DFT results

r2SCAN gives titanium nitride (Ti3N) (R-3c) a volume per atom of 14 A^3/atom.
r2SCANh gives CaNb2O12SrTa2 (P-3) a volume per atom of 14 A^3/atom.
r2SCAN+rVV10 predicts that bismuth telluride (Bi2Te3) (P-3m1) has a volume per atom of 36 A^3/atom. Experiment gives Bi2Te3 (R-3m) a volume of 33.95 Å³/atom (diffraction).
r2SCAN+rVV10 predicts that hafnium tantalum telluride (HfTa2Te2) (I4mm) has a volume per atom of 23 A^3/atom.
HSE06 predicts that ZnP2O6 (Cc) has a volume per atom of 14 A^3/atom. Experimentally, it has a volume of 13.17 Å³/atom (293 K, diffraction).
r2SCAN+rVV10 gives Ge4STe3 (R-3m) a volume per atom of 27 A^3/atom.
r2SCAN gives sodium lithium beryllium fluoride (NaLi3Be2F8) (Ima2) a volume per atom of 10 A^3/atom.
PBEsol gives Hf2Ti3NbC2N4 (P-3m1) a volume per atom of 10 A^3/atom.